CoCl2, sheet by DFT-PBE -> E_vac − E_VBM 6.27 eV
chalcostibite CuSbS2 (1 0 0), t_film = 12.0 Å by DFT (r2SCAN) -> E_vac − E_VBM 5.10 eV [experiment: CuSbS2 (Pnma): ionisation energy = 4.98 eV (XPS)]
rock-salt CdO (0 0 1), t_film = 4.7 Å by DFT (r2SCAN) -> E_vac − E_VBM 5.01 eV
SnSe2, 2D form by r2SCAN+D3(BJ)-ATM -> E_vac − E_VBM 6.33 eV
BN in F-43m, (110) surface, 9.0 Å film by HSEsol -> E_vac − E_VBM 7.57 eV
BaH2 in Pnma, (010) surface, 4.1 Å film by optB88-vdW -> E_vac − E_VBM 4.39 eV
TlGaAlP3 in Imm2, (010) surface, 6.0 Å film by DFT-PBE -> E_vac − E_VBM 5.16 eV
zinc-blende GaP (1 1 0) in F-43m, t_film = 11.5 Å by DFT-PBEsol -> E_vac − E_VBM 5.32 eV [experiment: ionisation energy = 6.01 eV ((110) face)]
InSb3Se2Te4 in Pm, sheet, 1 layer by PBE+D3(BJ) (remark: doubtful) -> E_vac − E_VBM 4.76 eV
WMoO6 in Pmn21, sheet, 2 layers by rev-vdW-DF2 -> E_vac − E_VBM 8.37 eV
rock-salt KF (0 0 1), t_film = 16.3 Å by DFT (r2SCAN) -> E_vac − E_VBM 6.34 eV [experiment: KF (Fm-3m): ionisation energy = 10.44 eV (photoelectric threshold)]
HgS (10-10) in P63mc, t_film = 7.2 Å by DFT (LDA) -> E_vac − E_VBM 5.15 eV [experiment: HgS (phase not stated): ionisation energy = 5.9 eV (photoelectric threshold)]
BiSbTeSe2, 2D form by DFT-PBE (remark: doubtful) -> E_vac − E_VBM 5.64 eV
theta-Al2O3 in C2/m, (110) surface, 8.6 Å film by DFT (r2SCAN) -> E_vac − E_VBM 6.75 eV
Mg2H2O3 in P-3m1, sheet, 2 layers by PBEsol+D3 -> E_vac − E_VBM 3.81 eV
GeSe2 in Fdd2, (010) surface, 22.1 Å film by DFT (r2SCAN) -> E_vac − E_VBM 6.02 eV
SnSSe in Pm, 2D form, 1 layer thick by PBE+D3 -> E_vac − E_VBM 6.32 eV
Al2SeS in R3m, sheet, 3 layers by r2SCAN+D3(BJ) -> E_vac − E_VBM 5.94 eV
wurtzite ZnO in P63mc, (10-10) surface, 5.7 Å film by PBE+D4 -> E_vac − E_VBM 5.94 eV [experiment: ionisation energy = 7.82 eV ((10-10) face)]
MoW2S4Se2 in Cm, 2D form, 2 monolayers by r2SCAN+D3(BJ) (remark: doubtful) -> E_vac − E_VBM 5.43 eV
PbICl, 2D form by DFT (r2SCAN) (remark: doubtful) -> E_vac − E_VBM 6.95 eV
rock-salt AlN (0 0 1), t_film = 10.1 Å by DFT-PBEsol -> E_vac − E_VBM 4.85 eV [experiment: AlN (P63mc): ionisation energy = 9.5 eV (air-exposed epitaxial film, unchanged after sputter and anneal, synchrotron ARUPS)]
BaLaGaO4 in I4mm, (100) surface, 6.0 Å film by optB88-vdW -> E_vac − E_VBM 3.99 eV
BiTlCl4 (0 1 0) in Cmmm, t_film = 5.1 Å by DFT (LDA) -> E_vac − E_VBM 6.65 eV